Computed values

compound	space group	case	measured	theory	remark	result
wurtzite cadmium sulfide	-	-	CdS (F-43m): highest zone-centre phonon = 246 cm⁻¹ (film, 4.1 nm, 100 K, in situ resonant Raman)	PBE	without LO-TO splitting	highest zone-center phonon 282 cm-1
cubic Laves phase LaNi2	-	-4.5% (001) biaxial strain	-	PBE	-	density 8.796 g/cm³; mean distance to the nearest neighbour 2.644 Å; shortest distance from Ni to its first shell of neighbours 2.490 Å; longest distance from Ni to its first shell of neighbours 2.628 Å; strain normal to the (001) plane 5.785 %
Mg2Zn3O5	R-3m	at 6 GPa	-	LDA	-	electron effective mass 0.30 m_e
Al2B2N3As	Pmm2, #25	pressurized to 4 GPa	-	rev-vdW-DF2	doubtful	hole mass (harmonic mean over directions) 1.086 m_e
MgS	P63mc	-	MgS (Fm-3m): volume = 17.61 Å³/atom (diffraction)	PET-MAD-S 1.6 (machine-learned potential)	-	volume 22.7 Å³/atom
KBiO2	C2/c, #15	-	a = 7.831, b = 7.909, c = 5.969 Å (single crystal, single-crystal diffraction, on the paper's own axes)	PBE	-	lattice constant a 7.946 Å; lattice constant b 8.245 Å; lattice constant c 6.077 Å; density 5.715 g/cm³; mean distance to the nearest neighbour 2.268 Å; β of the conventional cell 125.2 °
rock-salt NaBr	Fm-3m	+2% uniaxial strain along [001]	NaBr (Fm-3m): highest zone-centre phonon = 135 cm⁻¹ (film, far-infrared transmission)	PBE	without LO-TO splitting	highest zone-center phonon 132 cm-1
GeSi4	C2/m, #12	ε_[010] = +3%, uniaxial	-	GFN1-xTB (tight binding)	-	volume 22.7 Å³/atom